{"compound": "Y6Co4AgAu", "space_group": "I4/mmm", "method": "r2SCAN", "remark": "doubtful", "incompressibility [GPa]": 77}
{"compound": "Mn3Co4Pb", "space_group": "P4/mmm", "method": "SOGGA", "cell volume per atom [A^3/atom]": 12.3}
{"compound": "CsBe4Sb3", "space_group": "P4/mmm", "method": "PBEsol", "cell volume per atom [A^3/atom]": 22.7}
{"compound": "GaAl3As2P2", "space_group": "Pm", "system": "under uniaxial strain of -4.5% in the [010] direction", "method": "HSE06@PBE", "theoretical E_gap [eV]": 1.64}
{"compound": "Mo2TiPtSe8", "space_group": "P2/m", "system": "at 2 GPa", "method": "LDA", "density of states within about 0.4 eV of the Fermi energy [states/eV per atom]": 0.655}
{"compound": "D022 NbAl3", "space_group": "I4/mmm", "method": "WC", "ΔHf [eV/atom]": -0.43}
{"compound": "SrMgPF", "space_group": "P4/nmm", "method": "rev-vdW-DF2", "G_VRH [GPa]": 33.00, "Young's modulus (Voigt–Reuss–Hill average) [GPa]": 82.31, "C11 [GPa]": 120.7, "C12 [GPa]": 18.63, "C13 [GPa]": 34.64}
{"compound": "La2FeSn", "space_group": "Pnma", "method": "HSE06", "density of states within about 0.4 eV of the Fermi energy [states/eV per atom]": 0.623}
{"compound": "SbCr2AlO6", "space_group": "R3", "method": "TASK", "largest atomic spin magnetic moment [Bohr magnetons]": 3.087}
{"compound": "CsUAgS3", "space_group": "Cmcm", "method": "PET-OMat-S (machine-learned potential)", "cell volume per atom [A^3/atom]": 28.4, "expt.": "volume 27.21 Å³/atom (153 K, diffraction)"}
{"compound": "Mo2Al3", "space_group": "I4/mmm", "system": "(001) biaxial strain, ε = +1.2%", "method": "r2SCAN", "cell volume per atom [A^3/atom]": 15.5}
{"compound": "geikielite (MgTiO3)", "space_group": "R-3", "system": "-4.5% uniaxial strain along [0001]", "method": "HSE06+BSE", "exciton binding energy (lowest direct state) [eV]": 0.921, "lowest bright exciton energy [eV]": 4.466, "real part of the complex refractive index at 589 nm with excitonic effects": 2.246, "expt.": "unstrained MgTiO3 (geikielite (hexagonal), R-3): refractive index 2.19 (mean index)"}
{"compound": "La4BiAs2Te", "space_group": "Cmmm", "method": "PET-OMat-S (machine-learned potential)", "total-energy difference E − E(ordered P2/m) [meV/atom]": 64.76}
{"compound": "Rb2SrCdBi2", "space_group": "P-4m2", "method": "PET-OMAD-S (machine-learned potential)", "C44 [GPa]": 6.94, "Poisson's ratio νH in the Hill approximation": 0.268, "speed of sound (longitudinal, polycrystalline) [km s⁻¹]": 2.285, "polycrystalline transverse sound velocity [km s⁻¹]": 1.287, "Debye characteristic temperature from elastic data [K]": 125.2}
{"compound": "Zr2AlO", "space_group": "P63/mmc", "method": "r2SCAN+rVV10", "theoretical E_gap [eV]": 0.00}
{"compound": "HfZrSi2O8", "space_group": "Pm", "system": "using the HfZrTi2O8 cell parameters", "method": "MS2", "theoretical minimum direct band gap [eV]": 3.830}
{"compound": "Ba3GeO", "space_group": "Pm-3m", "method": "LDA", "ΔHf [eV/atom]": -1.44}
{"compound": "CsVBr6", "space_group": "F-43m", "method": "r2SCAN", "remark": "doubtful: two programs disagree under PBEsol", "power reflection coefficient at 589 nm [%]": 10.35, "refractive index n (λ = 589 nm)": 0.844, "k at 589 nm": 0.605}
{"compound": "GeBiTe3", "space_group": "P-31m", "method": "r2SCAN+D3(BJ)", "cell volume per atom [A^3/atom]": 34.1}
{"compound": "IrRh6In", "space_group": "P4/mmm", "method": "PBEsol", "remark": "doubtful: two programs disagree under PBEsol", "k at 589 nm": 5.516}
{"compound": "AgNbS3", "space_group": "P21/m", "method": "HSE06+D3(BJ)", "theoretical E_gap [eV]": 0.55}
{"compound": "orthorhombic perovskite CdTiO3", "space_group": "Pnma", "method": "r2SCAN", "remark": "doubtful: two programs disagree under PBEsol", "k at 193 nm": 1.161}
{"compound": "Sn7S2SeTe4", "space_group": "R3m", "system": "using the Ge7S2SeTe4 cell parameters", "method": "PBEsol", "theoretical E_gap [eV]": 0.00}
{"compound": "In3AlP3As", "space_group": "P3m1", "system": "(0001) biaxial strain, ε = -2.25%", "method": "HSE06", "relative change in the (0001) interplanar spacing [%]": 1.210}
{"compound": "C6H2B2Cl2Se4", "space_group": "P-1", "system": "-3% biaxial strain in the (001) plane, other dimensions held", "method": "rVV10", "E_strain [meV/atom]": 2.968, "direction-averaged in-plane stress σip (positive for tension) [GPa]": -0.937}
{"compound": "TaZnAl2", "space_group": "I-4m2", "method": "SevenNet-l3i5 (machine-learned potential)", "Debye characteristic temperature from elastic data [K]": 287.6}
{"compound": "LuGaO3", "space_group": "Pm-3m", "method": "HSE06", "ρ_calc [g cm⁻³]": 9.011, "nearest-neighbor distance averaged over all atoms [angstrom]": 2.046, "lattice constant a [angstrom]": 3.778, "average of the 12 shortest interatomic distances from the Lu site [angstrom]": 2.672, "expt.": "LuGaO3 (phase not stated): density 8.8 g/cm³"}
{"compound": "Ba2Al2O5", "space_group": "P4/mmm", "system": "at a pressure of 10 GPa", "method": "r2SCAN", "effective mass of electrons [m₀]": 0.67}
{"compound": "Hf4ZrRh", "space_group": "P4/mmm", "system": "-1% uniaxial strain along [001]", "method": "r2SCAN", "lattice constant a [angstrom]": 3.234, "unit-cell parameter c [angstrom]": 11.81, "ρ_calc [g cm⁻³]": 12.21, "nearest-neighbor distance averaged over all atoms [angstrom]": 2.958, "minimum first-shell coordination distance d_min of Rh [angstrom]": 2.805, "distance from rhodium to the furthest atom in its first coordination sphere [angstrom]": 2.805}
{"compound": "Si2Te3", "space_group": "P-31m", "system": "+0.75% shear strain between [1-100] and [11-20]", "method": "HSE06", "theoretical E_gap [eV]": 0.00, "expt.": "unstrained Si2Te3 (hexagonal, P-31c): band gap 1.89 eV"}
{"compound": "W3Pt", "space_group": "Pm-3n", "system": "using the V3Pt cell parameters", "method": "PBEsol", "G_VRH [GPa]": 178.2, "Young's modulus (Voigt–Reuss–Hill average) [GPa]": 484.7, "C11 [GPa]": 1052, "C12 [GPa]": 340.9, "C44 [GPa]": 107.8, "Poisson's ratio νH in the Hill approximation": 0.360}
{"compound": "Hf4FeGa", "space_group": "P4/mcc", "method": "LDA (VWN)", "density of states within about 0.4 eV of the Fermi energy [states/eV per atom]": 1.098}